First-principles data

| formula | space group | case | functional | remark | average volume per atom [Å^3/atom] | measured |
|---|---|---|---|---|---|---|
| RhIn<sub>3</sub> | P4<sub>2</sub>/mnm, No. 136 | at 4 GPa | PET-MAD-S 1.6 (machine-learned potential) | - | 21.1 | - |
| Ti<sub>2</sub>MnPt<sub>2</sub>CoAl<sub>2</sub> | C2, No. 5 | - | r²SCAN | not the ground state; doubtful | 13.8 | - |
| Ba<sub>2</sub>AlNbO<sub>6</sub> | Fm-3m, No. 225 | - | HSE | - | 12.5 | - |
| β-AgGaO<sub>2</sub> | - | +1% biaxial strain in the (100) plane | GGA-PBEsol | - | 13.5 | unstrained AgGaO2 (Pna21): volume 13.59 Å³/atom (293 K, diffraction) |
| NiCuAl | Imma | at 1.5 GPa | HSE | - | 12.4 | - |
| Zn<sub>3</sub>MnO<sub>4</sub> | Pmmm, No. 47 | - | rigid-ion Morse (force field) | - | 9.5 | - |
| ZnTiGa<sub>2</sub> | P4/mmm, No. 123 | - | HSE | - | 15.0 | - |
| AuIn | Pnma | +3.6% uniaxial strain along [100] | GGA-PBEsol | - | 20.8 | - |